Calculated properties

Measurements on AlCuSe2 (I-42d) find a volume of 21.54 Å³/atom (diffraction). We ran r²SCAN on AlCuSe2 [P6_3/mmc] and found that its average volume per atom is 21.9 Å3/atom.
We ran evGW0@r2SCAN on ZrPtS3Se [Pm] and found that its theoretical minimum direct energy gap is 1.829 eV and its median ħω of optical transitions is 4.578 eV.
When AgCuSbO3 [Pc] is calculated with GGA-PBEsol (remark: doubtful), the mean clamped-ion dielectric constant is 7.812 and the n∞ (orientational average) is 2.795.
We ran r²SCAN on AgRuF6 [R-3] (under uniaxial strain of +2.4% in the [0001] direction, other dimensions fixed) (remark: doubtful) and found that its conduction-band effective mass is 2.07 m0.
When PbMg5SSe5 [R3] (at the lattice parameters of Mg5HgSSe5) is calculated with HSE, the average nearest-neighbor distance is 2.530 Å and the ⟨d⟩ from the Pb site to its 4 NNs is 2.881 Å.
We ran DFT-LDA on GaPdRhNi [F-43m] (under biaxial strain of -1% in the (001) plane) and found that its average volume per atom is 12.6 Å3/atom.
When InY3Mg2 [P-3m1] is calculated with PET-OMat-S (machine-learned potential), the average volume per atom is 27.0 Å3/atom.
When Y2SrBaO5 [P-1] (under biaxial strain of +0.75% in the (001) plane) is calculated with GGA-PBEsol, the total energy per atom referenced to zero strain is 0.803 meV per atom and the mean in-plane stress σ∥ (positive = tensile) is 1.123 GPa.
We ran r²SCAN on In7GaAs4P4 [Pm] and found that its heat of formation is -0.38 eV/atom.
We ran r²SCAN on Ti8Ir3Cu5 [P4mm] and found that its heat of formation is -0.34 eV/atom.
When W2AgLaO8 [I-4] (under uniaxial strain of +1.5% in the [110] direction, other dimensions fixed) is calculated with HSE, the theoretical minimum direct energy gap is 4.789 eV, the total energy per atom referenced to zero strain is 0.911 meV per atom and the stress along the uniaxial loading direction (positive for tension) is 1.703 GPa.
When Y3Pd3Zn2Cd [Amm2] is calculated with GGA-PBEsol, the density of states within about 0.2 eV of the Fermi energy is 0.692 states/eV per atom.
When Ga3Co4Mn [Pmmm] (under biaxial strain of +0.8% in the (100) plane) is calculated with r²SCAN (remark: doubtful), the theoretical band gap is 0.00 eV.
When Mo5W2 [I4/mmm] is calculated with r²SCAN, the density of states within about 0.2 eV of the Fermi energy is 0.525 states/eV per atom, the arithmetic mean of the Voigt and Reuss shear moduli is 135.0 GPa, the E_Hill is 350.1 GPa, the elastic constant C11 is 509.5 GPa, the elastic constant C12 is 176.6 GPa and the elastic constant C13 is 174.1 GPa.
We ran SOGGA on BiAlPb2O6 [Fm-3m] (remark: without LO-TO splitting) and found that its maximum zone-center phonon frequency (no LO-TO splitting) is 730 cm⁻¹.
We ran HSE on WMo2Te6 [P-6m2] (remark: doubtful: it includes the strain energy of another functional's geometry) and found that its heat of formation is -0.26 eV/atom.
We ran GGA-PBEsol on MnK2S2 [Ibam] (under uniaxial strain of +0.75% in the [100] direction) and found that its conduction-band effective mass is 3.86 m0.
We ran HISS on ordered Ta0.5Nb0.5NiSi [Pmn2_1] (at 8 gigapascals) and found that its average volume per atom is 12.7 Å3/atom.
When LuCsCl2Br2 [R3m] is calculated with HSE06@PBE, the theoretical band gap is 5.46 eV.
When ordered CuAl0.5In2.5P2S2 [I-42m] is calculated with r²SCAN, the mh* (harmonic average over directions) is 0.365 m0.
We ran MGGAC on Th3P4-type Hf3N4 (under uniaxial strain of -1.2% in the [111] direction) and found that its conduction-band effective mass is 0.40 m0.
When TaPd6Al [P4/mmm] (+1% uniaxial strain along [001]) is calculated with HSE, the density of states within about 0.2 eV of the Fermi energy is 0.104 states/eV per atom.
When MoSrS4 [I4_1/amd] (under biaxial strain of +3% in the (001) plane) is calculated with M06-SX, the theoretical minimum direct energy gap is 2.277 eV.
We ran TM on SrLaCd2Si2 [Pmma] (remark: doubtful: it includes the strain energy of another functional's geometry) and found that its heat of formation is -0.42 eV/atom.
When S [P-1] (at 1.5 GPa) is calculated with HSE12s, the theoretical minimum direct energy gap is 3.176 eV.
We ran GGA-PBEsol on CuAgS [Cmcm] (under biaxial strain of -3% in the (001) plane) and found that its frequency of the lowest Γ-point optical mode (negative values denote imaginary frequencies) is 35.12 cm⁻¹.
Experimentally, In2ZnSe4 (I-4) has a volume of 26.60 Å³/atom (diffraction). When In2ZnSe4 [R3m] is calculated with optB88-vdW, the average volume per atom is 27.6 Å3/atom.
We ran r2SCAN+SOC on CuPtBa2 [R3m] (under biaxial strain of -2.25% in the (0001) plane) and found that its density of states within about 0.2 eV of the Fermi energy is 0.913 states/eV per atom, its average Fermi velocity is 2.967 10⁵ m/s, its total energy per atom referenced to zero strain is 9.387 meV per atom and its mean in-plane stress σ∥ (positive = tensile) is -1.796 GPa.
When ordered Ga0.5In1.5NSb [Pm] (under uniaxial strain of +2.4% in the [001] direction, other dimensions fixed) is calculated with r²SCAN, the stress along the uniaxial loading direction (positive for tension) is 1.076 GPa.
When SnInO3 [P-31m] is calculated with AM05, the conduction-band effective mass is 0.19 m0.
We ran HSE on Pt5Ru [C2/m] (at 16 gigapascals) and found that its average volume per atom is 14.1 Å3/atom.
When MnRbCsF5 [Pmmm] is calculated with vdW-DF2, the magnetization M is 0.50 μ_B/atom.